DFT results

PBEsol, Reuss's bound at 300 K predicts that hexagonal KAcPoTe (P-6m2) has a Reuss bulk modulus at 300 K by PBEsol of 21 GPa.

G0W0@r2SCAN predicts that monoclinic Y3RhTe4 (Cc) (start: r²SCAN) has a least direct gap by G0W0 from r2SCAN of 1.00 eV and an excess of the least direct gap over the band gap by G0W0 from r2SCAN of 0.00 eV.

r2SCAN+U gives wilhelmkleinite (ZnFe2(AsO4)2(OH)2) a density of 4.32 g/cm³ and an energy above competing phases of -15 meV/atom.

r2SCAN linear response gives β-titanium trichloride a Curie-Weiss temperature by linear response of -549 K.

PBE predicts that cubic HfPtBi (F-43m) has a volume of 23.8 Å³/atom.

PBE predicts that hexagonal LuNi3Ge2 (P6/mmm) has a volume of 14.8 Å³/atom.

PBEsol+DMFT at 600 K, paramagnetic gives O3-type potassium chromite (double counting: following, kelvin: 600) a gap of the paramagnet by DMFT of 2.7 eV, a paramagnet's largest lasting local moment along one axis by DMFT of 2.9 μB and a largest instantaneous local moment along one axis by DMFT of 3.08 μB.

r2SCAN gives tetragonal KIr2Sb2 (I4/mmm) a density of 8.74 g/cm³, an energy above competing phases of 5 meV/atom, a cohesive energy of 4.40 eV/atom and a states at Fermi level of 0.32 per eV per atom.

HSE06 predicts that monoclinic PdSeS (Pc) has a theoretical least direct gap of 1.40 eV. Measurements on PdSeS (alloy, Pbca) find a band gap of 0.65 eV.

r2SCAN+U predicts that MnO2 (P-31m) has a density of 5.32 g/cm³ and an energy above competing phases of 72 meV/atom. Experimentally, MnO2 (pyrolusite (beta, rutile type), P42/mnm) has a density of 5 g/cm³ (approximate value).

r2SCAN predicts that rhombohedral Mn2Co4SbAs (R-3m) has a largest atomic moment of 3.48 μB, a magnetisation of 1.39 T, a size of the spin polarisation at Fermi level of 100 % and a lead of parallel spins over the best other order of 197 meV per magnetic atom.

r2SCAN+rVV10 predicts that Li5CaYbBi3 (I4mm) has a volume of 22.8 Å³/atom.